Computed values

hexagonal Ti₂FeAl₃ (space group #194), point defect Mn_Fe, doped with 25% manganese / rMS-RPBEl (remark: doubtful) / mean density of states in a window of roughly ±0.4 eV centred on E_F: 0.797 states/eV per atom / spin polarization around the Fermi energy: 5.55 % / total magnetic moment per cell: 1.386 Bohr magnetons / highest spin moment of any atom: 2.379 Bohr magnetons
Bi₂STeI₂, point defect Br_I (site 2 of 2) in a sheet, sublattice concentration 1/12 / HSE06 / calculated largest E_g near the Fermi energy: 1.997 eV / calculated E_gap (HOMO-LUMO): 1.997 eV
tetragonal Pt₂AgSe₄ (space group #141) / HISS / mean density of states in a window of roughly ±0.4 eV centred on E_F: 0.429 states/eV per atom
NaAlP₂Se₆, 2D form / PBEsol+D3(BJ) / EA: 4.02 eV
hexagonal InSn (space group #187) / optPBE-vdW (remark: doubtful: it includes the strain energy of another functional's geometry) / E_f: 0.08 eV atom⁻¹
tetragonal Hf₅Ru₄Co (space group #123), (101) face, film thickness 6.3 Å / r²SCAN / surface energy per unit area: 2.77 J/m²
FeCo5Ga6 (space group Immm) / HSE06 / calculated band-gap energy: 0.00 eV
tetragonal Sr₂IrCoSi₂ (space group #115), point defect Arᵢ⁰, 24 atoms per supercell / r2SCAN+rVV10 / mean density of states in a window of roughly ±0.4 eV centred on E_F: 0.464 states/eV per atom
monoclinic BaSn₅Te₆ (space group #12), (010) face, film thickness 20.4 Å / LDA / calculated E_g^dir: 0.382 eV
SrSi2-type barium disilicide, point defect Co_Si, sublattice concentration 1/32 / PBEsol+SOC / total magnetic moment per cell: 0.991 Bohr magnetons / highest spin moment of any atom: 0.507 Bohr magnetons / largest orbital moment magnitude on any atom: 0.043 Bohr magnetons
monoclinic CdSbO₂Cl (space group #11), (110) face, film thickness 9.9 Å / HSE06 / EA: 3.41 eV
Ga3AlAs4 (space group R3m), Si substituting for Al (site 2 of 2), 1 in 6 / HSE06 / calculated largest E_g near the Fermi energy: 1.334 eV / calculated E_gap (HOMO-LUMO): 0.000 eV; vs experiment: Ga0.75Al0.25As (alloy, F-43m): band gap 1.81 eV (film, 300 K, direct, reflectivity)
trigonal Cs₂Sb₂Al₂O₇ (space group #164), (101̄1) face, film thickness 8.7 Å / rSCAN / EA: 2.32 eV
tetragonal Mg₃ZnIn₂ (space group #123), (110) face, film thickness 6.7 Å / WC (remark: doubtful: it includes the strain energy of another functional's geometry) / surface energy per unit area: 0.77 J/m²
monoclinic Pb₈S₅Se₃ (space group #8), point defect Sb_Se (site 3 of 3), doped with 16.7% antimony / r²SCAN / length of lattice vector a: 18.67 angstrom / b-axis lattice constant: 4.281 angstrom / c lattice constant: 14.22 angstrom / mean dopant-site bond length (CN = 6): 3.087 angstrom / lattice volume change on a per-atom basis: 0.387 %
M-yttrium tantalate / DD-r2SCANH / calculated largest E_g near the Fermi energy: 6.452 eV / calculated E_gap (HOMO-LUMO): 6.452 eV; vs experiment: band gap 5.0 eV (transmittance)